Experimentally, HfSiO4 (I41/amd) has a highest zone-centre phonon of 1022 cm⁻¹ (powder, Raman spectroscopy). At the r2SCAN level, HfSiO4 (space group I41/amd) (remark: without LO-TO splitting) shows a highest-frequency Γ mode without LO–TO splitting of 1032 cm^-1.
At the rSCAN level, orthorhombic SiS2 (space group Ibam) shows a computed bandgap energy of 3.1 eV.
At the PBEsol level, ScYF₆ (space group Fm3̄m, cubic) (remark: doubtful) shows an average electron effective mass of 1.91 m₀.
In experiments on AuO2F6 (P-1), the volume is 13.27 Å³/atom (diffraction). According to vdW-DF-C09, alpha-AuO₂F₆ has an atomic volume of 13 Å3/atom.